Calculated properties

Formula, Symmetry, System, Functional, Remark, Result, experimental value
AuGa2, Fm-3m, -, PBEsol, -, electron-phonon resistivity at 300 K 9.6 μΩ cm, "resistivity = 13 μΩ cm (295 K, quoted from Jan et al.)"
hcp Ag, P63/mmc, "+3% uniaxial strain along [1-100], other dimensions held", SCC-DFTB (tight binding), without LO-TO splitting, top zone-centre optical mode 103 cm⁻¹, -